Simulation summary

When AlB3As4 [Imm2] is calculated with revPBE+D3(BJ), the volume is 17.8 Å³ per atom.

When TiVCo2Si2 [P21/m] is calculated with MACE-MPA-0 (machine-learned potential), the volume is 12.6 Å³ per atom.

We ran r²SCAN on Al6N5P [P3m1, trigonal] and found that its volume is 11.7 Å³ per atom.

We ran GGA-PBEsol on Cs2CuAsCl6 [Fm-3m] and found that its volume is 25.7 Å³ per atom.

We ran MACE-MPA-0 (machine-learned potential) on NbTaLi2O6 [R-3, rhombohedral] (under uniaxial strain of +1.6% in the [0001] direction) and found that its volume is 11.1 Å³ per atom.

Experiment gives PbS (Fm-3m) a volume of 26.06 Å³/atom (250 K, diffraction). When zinc-blende PbS is calculated with BLYP, the volume is 38.7 Å³ per atom.

We ran PET-OMAD-S (machine-learned potential) on ordered W0.6Mo0.4 [C2/m, monoclinic] and found that its volume is 15.6 Å³ per atom.

In the lab, V5Si3 (I4/mcm) shows a volume of 13.21 Å³/atom (diffraction). We ran GGA-PBEsol on D88 V5Si3 and found that its volume is 12.9 Å³ per atom.

We ran CHGNet 0.3.0 (machine-learned potential) on CrNbN2 [Pmm2, orthorhombic] (under uniaxial strain of +2.4% in the [001] direction) and found that its volume is 9.9 Å³ per atom.

We ran rev-vdW-DF2 on SnNbSe2Te2 [P2/m, monoclinic] (-4.5% biaxial strain parallel to (001)) and found that its volume is 26.8 Å³ per atom.

When Ni2TeCS2 [P21, monoclinic] (+0.5% biaxial strain parallel to (001)) is calculated with GGA-PBE, the volume is 16.0 Å³ per atom.

When CuCdO2 [P4/nmm, tetragonal] is calculated with rev-vdW-DF2, the volume is 12.9 Å³ per atom.

When ZnCdAsI [R3m, rhombohedral] (-2% biaxial strain parallel to (0001)) is calculated with GGA-PBEsol, the volume is 29.5 Å³ per atom.

When TaHfN [Pm, monoclinic] is calculated with r²SCAN, the volume is 14.1 Å³ per atom.

Experiment gives unstrained HgTe (F-43m) a volume of 33.50 Å³/atom (diffraction). We ran PET-OMat-S+D3(BJ) (machine-learned potential) on cinnabar-type HgTe (-1% biaxial strain parallel to (0001)) and found that its volume is 30.1 Å³ per atom.

When GeSn2C2 [Imm2, orthorhombic] is calculated with rev-vdW-DF2, the volume is 17.7 Å³ per atom.